DFT results

We ran rVV10 on Sn6H16O4P2 (P-1) (+1.5% (100) biaxial strain) (remark: doubtful: it relaxed to a cell whose proportions differ from the given one's by over 8%) and found that its me* is 0.56 m_0.
In experiments on Fe3Ga (Fm-3m), the ordered moment is 1.7 μB (for Fe). When D019 Fe3Ga is calculated with DFT-LDA, the average DOS within approximately ±0.2 eV of the Fermi level is 0.886 states/eV per atom, the spin polarisation in the vicinity of the Fermi level is 24.00 % and the largest local spin magnetic moment μ_spin is 1.985 Bohr magnetons.
When HFeOSe (Pm) is calculated with revTPSS, the magnetization M is 0.06 Bohr magnetons per atom.
When VPd7Ge2 (I4/mmm) is calculated with MS-B86bl (remark: doubtful: it includes the strain energy of another functional's geometry), the formation energy is -0.46 eV atom⁻¹.